DFT results

PBEsol run on scandium aluminum nitride (ScAl5N6) in P31m, (10-10) surface, film thickness 4.8 Å finished: valence band maximum below the vacuum level = 5.71 eV
PBEsol run on BaSiF6 in R-3m, (11-20) surface, film thickness 3.6 Å finished: valence band maximum below the vacuum level = 8.45 eV
mTASK run on fluorite CeO2, (311) surface, film thickness 9.8 Å finished: valence band maximum below the vacuum level = 4.97 eV; vs measured: CeO2 (Fm-3m): ionisation energy 7.55 eV (film, (111) face, photoelectron spectroscopy)
TASK run on GeSi3 in I-42d, (110) surface, 3.9 Å film with H-terminated surfaces finished: valence band maximum below the vacuum level = 5.18 eV
PBEsol run on α-GaBr2, (001) surface, film thickness 15.0 Å finished: valence band maximum below the vacuum level = 6.54 eV
HSEsol run on SnSSe in P2/m, ultrathin sheet, 1-layer finished: valence band maximum below the vacuum level = 6.77 eV
r2SCAN run on calcium magnesium copper phosphide (CaMgCu2P2) in P-3m1, (11-20) surface, film thickness 5.9 Å finished: valence band maximum below the vacuum level = 3.92 eV
HISS run on indium gallium telluride (InGaTe2) in P-3m1, ultrathin sheet, 1-layer (remark: doubtful) finished: valence band maximum below the vacuum level = 6.07 eV
r2SCAN run on Al2GeO5 in Cmcm, (001) surface, film thickness 4.7 Å finished: valence band maximum below the vacuum level = 5.91 eV
PBEsol run on Ac2S2Te in P-3m1, (11-20) surface, film thickness 9.7 Å finished: valence band maximum below the vacuum level = 4.39 eV
WC run on MgCdS2 in Pna21, (010) surface, 12.2 Å film finished: valence band maximum below the vacuum level = 6.31 eV
HSE06 run on titanium platinum nickel germanide (Ti3Pt2NiGe3) in P3m1, (11-20) surface, film thickness 4.1 Å finished: valence band maximum below the vacuum level = 4.43 eV